Simulation summary

We ran r2SCAN on Sc₄B₂N₃ [No. 164] and found that its bulk modulus is 205 GPa.

In experiments on MnGe (cubic B20, P213), the bulk modulus is 106 GPa (powder, neutron diffraction under pressure). When MnGe [No. 194] is calculated with r2SCAN, the bulk modulus is 94 GPa.